HSE06 hybrid DFT predicts that TaAlRu (Pmma) (remark: without LO-TO splitting) has a maximum zone-center phonon frequency (no LO-TO splitting) of 350 cm-1. DFT-LDA gives NbMo (Pm-3m) (remark: without LO-TO splitting) a maximum zone-center phonon frequency (no LO-TO splitting) of 259 cm-1. PET-OMat-S (machine-learned potential) predicts that SrCaNI (P63mc) (remark: without LO-TO splitting) has a maximum zone-center phonon frequency (no LO-TO splitting) of 420 cm-1. HSE06 hybrid DFT gives Ta4Os (I4/m) (remark: without LO-TO splitting) a maximum zone-center phonon frequency (no LO-TO splitting) of 203 cm-1. DFT (PBEsol) predicts that Ca3SrNb2O9 (P-3m1) (remark: without LO-TO splitting) has a maximum zone-center phonon frequency (no LO-TO splitting) of 872 cm-1. PET-OMat-S (machine-learned potential) gives Mn4AgC2As (P-6m2) (remark: without LO-TO splitting) a maximum zone-center phonon frequency (no LO-TO splitting) of 582 cm-1. MACE-MPA-0 (machine-learned potential) predicts that NbW6Al (P4/mmm) (remark: without LO-TO splitting) has a maximum zone-center phonon frequency (no LO-TO splitting) of 285 cm-1. HSEsol predicts that HgTaNi2 (P4/mmm) (remark: without LO-TO splitting) has a maximum zone-center phonon frequency (no LO-TO splitting) of 235 cm-1. PET-MAD-S 1.6 (machine-learned potential) gives BaIn3 (Pm-3m) (remark: without LO-TO splitting) a maximum zone-center phonon frequency (no LO-TO splitting) of 117 cm-1. DFT-LDA gives hexagonal-diamond germanium (remark: without LO-TO splitting) a maximum zone-center phonon frequency (no LO-TO splitting) of 299 cm-1. When it is measured, the highest zone-centre phonon is 299 cm⁻¹ (4-layer polytype, powder, Raman). MACE-MPA-0 (machine-learned potential) gives ordered In0.5Ga0.5P0.5As0.5 (Pmn2_1) (remark: without LO-TO splitting) a maximum zone-center phonon frequency (no LO-TO splitting) of 335 cm-1. PET-OMat-S (machine-learned potential) gives Mg2CuAlSe4 (I-42m) (remark: without LO-TO splitting) a maximum zone-center phonon frequency (no LO-TO splitting) of 337 cm-1.